First-principles data

ε-InSe (space group P-6m2) by PBE+D3(BJ) => unit-cell edge length a 4.037 Å, c lattice constant 16.62 Å, theoretical density 5.487 g/cm^3, mean NN distance 2.662 Å; vs measured: a = 4.005, c = 16.64 Å (X-ray diffraction); InSe (phase not stated): density 5.55 g/cm³
Ni$_2$GaAl (space group P4/mmm) by MACE-MPA-0 (machine-learned potential) => E$_{form}$ -0.51 eV/atom
La$_3$Ta$_2$N$_3$O$_4$ (space group I$\bar{4}$m2) by DFT-PBEsol => mean atomic volume 13.9 Å³ per atom
PTeSbSe$_2$, 2D slab, using the PTeAsSe$_2$ cell parameters by DFT-PBE => mean NN distance 2.573 Å, thickness between the outermost atoms 5.992 Å, first-shell ⟨d⟩ at the Sb site 2.850 Å
Cu7Al2Ga2 (space group P-6m2), +3% uniaxial strain along [1-100] by DFT-PBE => N(E) within ~0.4 eV of E$_F$ 0.229 states/eV per atom, strain energy per atom 5.329 meV per atom, uniaxial stress (tension positive) 3.833 GPa
MgHfO$_3$ (space group P4mm), using the MgTiO$_3$ cell parameters by mBJ (remark: doubtful) => orientationally averaged effective hole mass (harmonic average) 1.701 m_e
Fe$_2$BSb (space group P2$_1$) by MACE-MPA-0 (machine-learned potential) => mean atomic volume 13.9 Å³ per atom
W$_2$Mo$_2$SSe$_7$ (space group P3m1), -1.5% biaxial strain parallel to (0001) by PBE0@PBE => computed band gap E$_g$ 1.78 eV